We ran r2SCAN+U on BaCoO2 (space group P3121) and found that its calculated energy gap is 1.91 eV.
We ran DFT (r2SCAN) on BaH6IrNa (space group F-43m) and found that its magnetic moment is 0.00 Bohr magnetons per atom.
When Bi2LaRb3 (space group Ibam) is calculated with hybrid DFT (HSE06), the calculated energy gap is 1.00 eV.
We ran hybrid DFT (HSE06) on AgAlBeTe3 (space group P21) and found that its calculated energy gap is 2.53 eV.
When Li2Ni3O8Ru (space group P1) is calculated with r2SCAN+U, the largest atomic magnetic moment is 1.56 μ_B, the saturation magnetic polarisation Js is 0.00 T and the ferromagnetic stabilization energy relative to the lowest competing magnetic order is -7.2 meV per magnetic atom.
We ran DFT (PBE) on Ga3Sc5Y (space group P6322) and found that its magnetic moment is 0.00 Bohr magnetons per atom.
When rock-salt MnSe is calculated with r2SCAN+rVV10, the V/N is 19.6 Å^3/atom. As measured, MnSe (Fm-3m) has a volume of 20.66 Å³/atom (diffraction).
We ran DFT (r2SCAN) on GdCrO3 (space group Pnma) and found that its calculated density is 7.67 g/cm³, its energy relative to competing phases is -76 meV atom⁻¹ and its cohesive energy per atom is 6.36 eV atom⁻¹. When it is measured, the density is 7.662 g/cm³ (perovskite, from unit-cell volume).